β-SrAl2O4 (P6322, hexagonal) was studied in PBEsol, where its lowest optical phonon at the zone centre (negative if imaginary) equals -112.5 cm⁻¹, its mean electronic relative permittivity equals 2.956, its long-wavelength refractive index (mean over directions) equals 1.719 and its birefringence (extraordinary less ordinary index) equals 0.002. Measurements on SrAl2O4 (P21) find a refractive index of 1.649 (at 589 nm, least principal value).
Within PBEsol, orthorhombic TiTaN2 (Pmmn, orthorhombic) is found to have a volume of 9.9 Å³/atom.
monoclinic NiWO4 (P2/c, monoclinic) (+2% biaxial strain parallel to (001), zero out-of-plane strain) was studied in SevenNet-0 (machine-learned potential) (remark: not the ground state), where its energy relative to the unstrained cell equals 8.038 meV/atom and its mean in-plane stress, positive in tension equals 5.547 GPa.
Within r2SCAN, zincblende ZnS (F-43m, cubic) (-0.8% biaxial strain parallel to (110)) (remark: without LO-TO splitting) is found to have a highest zone-center phonon frequency of 280 cm-1. In the lab, unstrained ZnS (F-43m) shows a highest zone-centre phonon of 277.5 cm⁻¹ (16 K, Raman scattering).
wurtzite GaP (P = 2 GPa) was studied in r2SCAN+D4 (remark: without LO-TO splitting), where its highest zone-center phonon frequency equals 391 cm-1. As measured, GaP (zinc blende, F-43m) at ambient pressure has a highest zone-centre phonon of 367.3 cm⁻¹ (300 K, Raman scattering).
tetragonal Mg5ZnO6 (P4/mmm, tetragonal) (P = 6 GPa) was studied in vdW-DF2, where its theoretical band gap equals 2.91 eV.
Within HSE06, Ti2HfC3 (Immm) is found to have a theoretical band gap of 0.00 eV.
rhombohedral ThCdNAs (R-3m, rhombohedral) (under uniaxial strain of +1.5% in the [11-20] direction, other dimensions fixed) was studied in PBEsol, where its energy relative to the unstrained cell equals 2.337 meV/atom and its uniaxial stress, positive in tension equals 2.433 GPa.
Within HSEsol, rhombohedral Hf2V3Co (R-3m, rhombohedral) (-1% strain applied along the [11-20] axis) is found to have a theoretical band gap of 0.00 eV.
orthorhombic LiGaF4 (Cmmm, orthorhombic) was studied in r2SCAN, where its mean electron effective mass equals 0.64 m_e.
Ba2SrAg (P4/mmm) was studied in HSE06, where its density of states within about 0.2 eV of the Fermi level equals 0.982 states/eV per atom and its mean Fermi velocity equals 2.419 10⁵ m/s.
Within r2SCAN+D3(BJ), monoclinic WV2S5Te (Cm, monoclinic) is found to have a volume of 19.0 Å³/atom.
Within HSE12s, monoclinic CrCo3Ni (Cm, monoclinic) (remark: doubtful: it relaxed to a cell whose proportions differ from the given one's by over 8%) is found to have a net magnetic moment of 2.37 μB/atom.
orthorhombic LaCuGaAl2 (Imm2, orthorhombic) was studied in MACE-MPA-0 (machine-learned potential) (remark: without LO-TO splitting), where its highest zone-center phonon frequency equals 301 cm-1.
Within r2SCAN+rVV10, MgCaScIn (F-43m) is found to have a formation energy of -0.32 eV/atom.
Within optB88-vdW, tetragonal HfCuGe (P4/nmm, tetragonal) is found to have a theoretical band gap of 0.00 eV.